DFT results

With HSE12s, we obtain for Fe13 Ge3 in No. 221 ([111] axis strained uniaxially by +1.5%) a net spin moment of 2.35 μB/atom.
With DFT-PBEsol, we obtain for In1 Sc2 Te1 in No. 194 a formation energy of -0.72 eV atom⁻¹.
Calculations on Al1 Cr1 in No. 227 with DFT-PBEsol yield a largest local magnetic moment (spin contribution) of 1.351 μ_B, a magnetocrystalline anisotropy per atom (positive favours an easy axis over an easy plane) of 0.000 meV/atom, a MAE density (easy axis if positive) of 0.000 MJ/m³ and an orbital magnetic moment μ_L of the most magnetic species of -0.004 μ_B.
With mBEEF, we obtain for F6 Mo1 Ra1 in No. 166 (ε_biax = -1% in the (11-20) plane) a net spin moment of 0.25 μB/atom.
Calculations on Al1 Au5 in No. 123 with DFT-PBEsol yield a near-Fermi-level density of states (DOS, window half-width ≈ 0.2 eV) of 0.273 states/eV per atom.
Calculations on Cu1 Pt12 Re3 in No. 123 ([001]–[100] shear strain: +1.5%) with DFT-r2SCAN yield a near-Fermi-level density of states (DOS, window half-width ≈ 0.4 eV) of 1.103 states/eV per atom, a strain energy of 1.313 meV/atom and a τ of 1.890 GPa.
With MS-PBEl, we obtain for La1 O4 Pt1 in No. 2 a near-Fermi-level density of states (DOS, window half-width ≈ 0.2 eV) of 0.562 states/eV per atom.
Calculations on C2 N3 Si1 Ti4 in No. 160 with PET-OMat-S (machine-learned potential) yield a formation energy of -1.08 eV atom⁻¹.
With DFT-r2SCAN, we obtain for Cu4 Ge1 Hg2 S4 Se4 Si1 in No. 1 (-2.4% (010) biaxial strain, out-of-plane dimension fixed) a ⟨σ_∥⟩ (tension positive) of -4.422 GPa.
Calculations on Al1 Cu1 Te4 Zn2 in No. 5 with r2SCAN0 (remark: doubtful: it includes the strain energy of another functional's geometry) yield a configurational energy (I-42m ordering taken as zero) of 0.983 meV/atom.
With DFT-PBEsol, we obtain for Cs2 Li4 O6 Re1 in No. 164 (remark: doubtful: two programs disagree under PBEsol) a largest local magnetic moment (spin contribution) of 0.418 μ_B.
With DFT-PBEsol, we obtain for F2 Mg1 in No. 64 a volume per atom of 12.5 Å3/atom. Experiment gives F2 Mg1 (P42/mnm) a volume of 10.88 Å³/atom (diffraction).
Calculations on Ba3 C3 N3 Rh1 in No. 176 (4 GPa) with DFT-HSE06 yield a theoretical direct band gap of 1.714 eV.
With PBEsol+DMFT, we obtain for NiCoAl2 in P4/mmm a largest screened d-shell local moment in the paramagnetic phase of 0.302 μ_B, a maximum equal-time d-shell moment of 1.341 μ_B and a quasi-particle mass in units of the bare band mass of 1.464.
With evGW0@r2SCAN, we obtain for CdZn3SiO6 in R3m a theoretical E_gap of 1.71 eV.
With GW (G0W0@r2SCAN), we obtain for a two-dimensional (2D) nanosheet of Mo1 S3 Se1 W1 (in-plane uniaxial ε = -2%, ⊥ shortest lattice translation) a theoretical E_gap of 2.68 eV.
With r2SCAN+rVV10, we obtain for La2 Mg1 O6 Zr1 in No. 148 (ε_biax = +0.5% in the (0001) plane) a m_e* of 2.00 m_0.
With DFT-PBEsol, we obtain for Sn3CGe2 in P-4m2 a volume per atom of 23.8 Å3/atom.
Calculations on O3 Se1 in No. 182 with PET-MAD-S 1.6+D3(BJ) (machine-learned potential) yield a volume per atom of 9.1 Å3/atom. Experiment gives O3 Se1 (P-421c) a volume of 15.32 Å³/atom (diffraction).
Calculations on Co1 Hf3 S1 Se1 Ti3 in No. 174 with MACE-MPA-0 (machine-learned potential) yield a frequency of the lowest Γ-point optical mode (negative values denote imaginary frequencies) of 69.38 cm⁻¹.
Calculations on C5FeSe5 in C2/c with DFT-HSE06 yield a theoretical direct band gap of 2.414 eV and a direction-averaged hole mass m_h (harmonic mean) of 1.089 m_0.
With DFT-HSE06, we obtain for Ba1 Ir1 O6 Pt1 in No. 149 (ε_biax = +1% in the (0001) plane) a volume per atom of 15.4 Å3/atom.
With DFT-HSE06, we obtain for Cd2 O8 Zr3 in No. 12 (+1.5% (010) biaxial strain, out-of-plane dimension fixed) an average nearest-neighbor distance ⟨d_NN⟩ of 2.111 Å, a shortest O–neighbor distance in the first coordination shell of 2.056 Å and a longest O–neighbour distance in the first coordination sphere of 2.420 Å.
With DFT-PBEsol, we obtain for ordered Ga0.2Al0.8N in No. 82 (+3% uniaxial deformation along [110], cell otherwise fixed) an average nearest-neighbor distance ⟨d_NN⟩ of 1.911 Å, a shortest Ga–neighbor distance in the first coordination shell of 1.965 Å and a longest Ga–neighbour distance in the first coordination sphere of 1.980 Å.